According to DFT (PBEsol), RuCu₂Al (F-43m) has a bulk modulus K of 192 GPa. At the DFT (PBEsol) level, CsCl-type TaMo shows a bulk modulus K of 248 GPa. At the DFT (PBEsol) level, TaAs₂ (I4/mmm) shows a bulk modulus K of 159 GPa. At the DFT (PBEsol) level, ScGaAl₂N₄ (P4mm) shows a bulk modulus K of 230 GPa. According to r2SCAN meta-GGA, Ti2RuCu (P4/mmm) has a bulk modulus K of 180 GPa. According to DFT (PBEsol), Ta₂VB₆ (R-3m) has a bulk modulus K of 310 GPa. At the PET-OMAD-S (machine-learned potential) level, B1 ZnO (at p = 6 GPa) shows a bulk modulus K of 221 GPa. In the lab, ZnO (Fm-3m) shows a bulk modulus of 202.5 GPa (powder, 300 K, high-pressure X-ray diffraction). According to DFT (PBEsol), ordered GaSb₀.₇₅As₀.₂₅ (P-43m) has a bulk modulus K of 55 GPa. According to DFT-LDA, B2 CsI has a bulk modulus K of 17 GPa. As measured, it has a bulk modulus of 12.7 GPa. At the PET-OMat-S (machine-learned potential) level, TaNb₂C₃ (P-3m1) shows a bulk modulus K of 294 GPa. At the DFT (PBEsol) level, rock salt SrS ((001) biaxial strain, ε = +1.5%) shows a bulk modulus K of 48 GPa. As measured, unstrained SrS (Fm-3m) has a bulk modulus of 58 GPa. At the DFT (PBEsol) level, α-MgH₂ (ε_[110] = -1%, uniaxial) shows a bulk modulus K of 53 GPa. Measurements on unstrained MgH2 (P42/mnm) find a bulk modulus of 43 GPa (give or take 2, at room temperature). According to r2SCAN meta-GGA, MoPd₃ (I4/mmm) has a bulk modulus K of 231 GPa. According to PET-OMAD-S (machine-learned potential), PtCu₃ (Pm-3m) (at p = 3 GPa) has a bulk modulus K of 192 GPa. At the PET-MAD-S 1.6 (machine-learned potential) level, ordered Hf₀.₅Ti₀.₅N (P4/nmm) shows a bulk modulus K of 228 GPa. At the DFT (PBE) level, CaO shows a bulk modulus K of 106 GPa. In the lab, it shows a bulk modulus of 105.9 GPa (polycrystal, 298 K, adiabatic). According to DFT (PBE), rock salt BaTe has a bulk modulus K of 29 GPa. In experiments on it, the bulk modulus is 29.4 GPa (high-pressure x-ray diffraction). According to PET-OMAD-S (machine-learned potential), BaMg2Bi2 (P-3m1) has a bulk modulus K of 32 GPa. According to PET-OMat-S (machine-learned potential), Ti₂NbCN₂ (P3m1) has a bulk modulus K of 265 GPa. At the PET-OMAD-S+D3(BJ) (machine-learned potential) level, Ga2AlNAs2 (I-4m2) shows a bulk modulus K of 95 GPa. According to DFT (PBEsol), B₂AlAs₃ (I-4m2) has a bulk modulus K of 109 GPa. At the DFT (PBEsol) level, LaRu2P2 (I4/mmm) shows a bulk modulus K of 125 GPa. Experiment gives it a bulk modulus of 105 GPa (ThCr2Si2-type tetragonal (uncollapsed), single crystal, high-pressure single-crystal x-ray diffraction). At the DFT (PBEsol) level, ordered In₀.₅Ga₀.₅N (P-4m2) (ε_[001] = +2.4%, uniaxial) shows a bulk modulus K of 155 GPa. At the DFT (PBEsol) level, ordered Li₂Se₀.₅S₀.₅ (P4/mmm) shows a bulk modulus K of 39 GPa. At the r2SCAN meta-GGA level, CsCl-type MgAg shows a bulk modulus K of 70 GPa. Measurements on MgAg (Pm-3m) find a bulk modulus of 66.2 GPa (beta', single crystal, 250 K, from single-crystal elastic constants). At the PET-OMAD-S (machine-learned potential) level, ordered Na₁.₇₅Li₀.₂₅S (P-43m) shows a bulk modulus K of 31 GPa. According to PET-OMAD-S (machine-learned potential), InGaAl₂N₄ (P-42m) has a bulk modulus K of 174 GPa. At the r2SCAN meta-GGA level, B2 CuSc shows a bulk modulus K of 96 GPa. At the DFT (PBEsol) level, TaNbSi (P3m1) shows a bulk modulus K of 171 GPa. At the DFT (PBEsol) level, wurtzite BP (P6₃mc) (ε_[0001] = +1%, uniaxial) shows a bulk modulus K of 164 GPa. When unstrained BP (F-43m) is measured, the bulk modulus is 173 GPa. At the DFT (PBEsol) level, delafossite AgInO₂ shows a bulk modulus K of 125 GPa. According to PET-OMAD-S (machine-learned potential), NbRh3 (Pm-3m) has a bulk modulus K of 249 GPa.